DFT results

| Compound | Space group | System | Method | Remark | Average volume per atom [A^3/atom] | observed |
|---|---|---|---|---|---|---|
| WTiC2 | P-6 | - | HSE03 | - | 11.1 | - |
| trigonal Ti4Hf2CN5 | P3m1 | - | PET-MAD-S 1.6 (machine-learned potential) | - | 10.4 | - |
| rhombohedral ordered InP0.5Sb0.5 | R3m | - | HISS | - | 29.5 | - |
| tetragonal RhZr2Mg | P4mm | uniaxial strain ε = +1.5% along [110] | r2SCAN | - | 19.8 | - |
| tetragonal Nb2S | P4/nmm | - | r2SCAN+D3(BJ) | - | 16.9 | - |
| cubic Pd2TiMg | Fm-3m | - | rVV10 | - | 16.2 | - |
| SrMgPd2 | R-3m | - | MACE-MPA-0 (machine-learned potential) | - | 23.7 | - |
| Li2ClBr | P-4m2 | at 1 GPa | PBEsol | - | 21.4 | - |
| orthorhombic V2Na2Br5Cl | Amm2 | - | r2SCAN+rVV10 | not the ground state | 28.4 | - |
| tetragonal Al2AgPt2Ru | P-4m2 | - | mBEEF | - | 17.2 | - |
| rhombohedral Ag3LiNa2C6 | R32 | uniaxial strain ε = +2.25% along [11-20] | r2SCAN | - | 19.8 | - |
| TaWMo4 | C2/m | - | vdW-DF2 | - | 17.2 | - |
| InGa3P4 | P3m1 | -1.2% biaxial strain in the (10-10) plane | LDA | - | 20.8 | - |
| cubic TlRhNbLi | F-43m | - | PBEsol | - | 15.7 | - |
| monoclinic Zn2Ba3P4 | C2/m | - | PET-MAD-S 1.6 (machine-learned potential) | - | 25.7 | - |
| orthorhombic Mn2GeSe4 | Cmmm | - | PBEsol | not the ground state | 20.0 | Mn2GeSe4 (Pnma): volume = 23.35 Å³/atom (diffraction) |
| tetragonal AuYP2 | I-4m2 | - | r2SCAN+rVV10 | - | 19.7 | - |
| tetragonal Rh2NbMg | P4/mmm | - | PBEsol | - | 15.2 | - |
| RhNiSi4 | R-3m | - | PET-OMat-S (machine-learned potential) | - | 14.3 | - |
| orthorhombic B2PAs | Pmc2_1 | - | r2SCAN-L | - | 12.7 | - |
| Ta4NbMoC3 | P3m1 | - | LDA | - | 13.3 | - |
| cubic SnPb7Se8 | Fm-3m | - | r2SCAN0 | - | 28.9 | - |
| HfAgZn | P-6m2 | - | r2SCAN | - | 17.4 | - |
| orthorhombic ordered Sn0.25Ge0.75O2 | Cmmm | - | r2SCAN | - | 10.0 | - |
| K2Li2SeTe | P4mm | -1.2% uniaxial strain along [110] | PET-OMat-S (machine-learned potential) | - | 27.5 | - |
| triclinic SbPS | P1 | - | rVV10 | - | 26.9 | - |
| monoclinic Li3NaCl2I2 | C2 | - | PBEsol | - | 27.5 | - |
| Pb3Sn2Se4Te | R3m | - | r2SCAN | - | 29.6 | - |
| monoclinic Hg2Cd2SeS2Te | Pm | - | SevenNet-l3i5 (machine-learned potential) | - | 29.8 | - |
| Ag2HgCl3I | P1 | - | PET-OMat-S (machine-learned potential) | - | 32.8 | - |
| tetragonal AuPt2Mg3 | P4/mmm | under biaxial strain of -0.75% in the (110) plane | r2SCAN-L | - | 16.2 | - |
| orthorhombic MoB | - | under biaxial strain of +0.5% in the (010) plane | HSE06 | - | 10.2 | unstrained MoB (I41/amd): volume = 10.23 Å³/atom (diffraction) |